Ba2Zn2B6O13 (P-1): theory against experiment

Volume. Calculations give 11.79 Å³/atom with r²SCAN+rVV10 and 12.2 Å³/atom with DFT (r2SCAN). In the lab it is 12.04 Å³/atom (300 K, diffraction).